* V2WMoTe8 [Pmm2], +1.5% biaxial strain in the (010) plane: LDA+SOC calculated band gap 0.00 eV
* monoclinic SnCdSi2O7 [C2, No. 5], (001) biaxial strain, ε∥ = +1.5%, ε⊥ = 0: PBE0@PBE calculated band gap 4.81 eV
* SnAs2S2Te2 [I-4m2], on the lattice of SnSb2S2Te2: r2SCAN calculated band gap 0.00 eV
* hexagonal Hf6BSn2 [P-62m, No. 189]: WC+SOC calculated band gap 0.00 eV
* Al2SeS, sheet: PBE calculated band gap 2.04 eV
* tetragonal Al2LuLaO6 [P4/mmm, No. 123], at the lattice parameters of LaScAl2O6: PBEsol calculated band gap 3.15 eV
* monoclinic ordered Ga0.5Al0.5As [Cm, No. 8], +0.8% (100) biaxial strain: HSE06@PBE calculated band gap 1.57 eV
* TiTaRe2 [Pmmm]: LAK calculated band gap 0.00 eV
* trigonal Ga2In2SSe3 [P3m1, No. 156]: GW (G0W0@PBE) calculated band gap 1.30 eV
* CdMnCl4, sheet, +1% uniaxial strain in its plane, at right angles to a shortest lattice vector: PBE calculated band gap 1.96 eV
* baddeleyite TiO2, -1.5% (010) biaxial strain: HSE03 calculated band gap 3.28 eV; vs experimental value: unstrained TiO2 (phase not stated): band gap 3.2 eV
* trigonal AlInScN3 [P3m1, No. 156], +1% (0001) biaxial strain: PBEsol calculated band gap 1.63 eV
* tetragonal ZrSnSi2O8 [I-4m2, No. 119]: mBJ calculated band gap 4.49 eV
* cubic ordered Si0.125Ge0.875 [P-43m, No. 215], (110) biaxial strain, ε∥ = +2%, ε⊥ = 0: GFN1-xTB (tight binding) calculated band gap 0.00 eV
* hexagonal SiO2 [P6322, No. 182], +2.4% (0001) biaxial strain: revPBE calculated band gap 6.32 eV; vs experimental value: unstrained SiO2 (amorphous, fused silica): band gap 9.0 eV (298 K)
* Sn2ZrS6, nanosheet, at the lattice parameters of TiSn2S6: LAK calculated band gap 1.53 eV
* orthorhombic ordered Zr0.25Ti0.75O2 [C222, No. 21], +1% uniaxial strain parallel to [001]: vdW-DF-cx calculated band gap 2.20 eV
* Ag2TaNbO6 [R3]: r2SCAN calculated band gap 2.32 eV
* monoclinic ordered RuGe0.5Si0.5 [P21, No. 4], +1.6% uniaxial strain parallel to [001]: optB88-vdW (remark: doubtful: the gap is so narrow that the bands may be crossed or inverted) calculated band gap 0.08 eV; vs experimental value: unstrained RuGe0.5Si0.5 (alloy, P213): band gap 0.2 eV (electrical transport)
* In2Ga2Se3Te [Fmm2], +3.6% shear strain between [010] and [001]: vdW-DF-C09 (remark: doubtful: so small a gap may close between the k-points) calculated band gap 0.07 eV
* cubic PtHfSi [F-43m, No. 216]: GW (G0W0@PBE) calculated band gap 1.62 eV
* BaCaTi2O6 [P4/mmm]: HSE06 calculated band gap 3.24 eV
* monoclinic V5P4Br4 [Cm, No. 8], (001) biaxial strain, ε∥ = +2%, ε⊥ = 0: PBE calculated band gap 0.00 eV
* Ag5NiSn2 [Pmm2], at 12 GPa: r2SCAN calculated band gap 0.00 eV